Simulation summary

Experimentally, AgAs2Nd (Pmmn) has a volume of 21.34 Å³/atom (diffraction). When orthorhombic AgAs2Nd (Pnma, orthorhombic) is calculated with r²SCAN, the V/N is 21.9 Å³ per atom. We ran r²SCAN+rVV10 on Cs2Pm2HfTe6 (C2/m) and found that its V/N is 41.2 Å³ per atom.